DFT results

r²SCAN+rVV10 gives RbPbScCl6 (P-31c) a mean Bader basin volume V_Bader of Rb of 28.8 Å3, a mean Bader basin volume V_Bader of Pb of 24.6 Å3, a mean Bader basin volume V_Bader of Sc of 9.7 Å3 and a mean Bader basin volume V_Bader of Cl of 35.3 Å3.
HSE06 gives cubic spinel ZnAl2S4 a calculated smallest direct gap of 3.46 eV and a calculated E_gap with SO coupling of 3.41 eV. Experimentally, ZnAl2S4 (Fd-3m) has a band gap of 3.5 eV (single crystal, 300 K, optical absorption edge).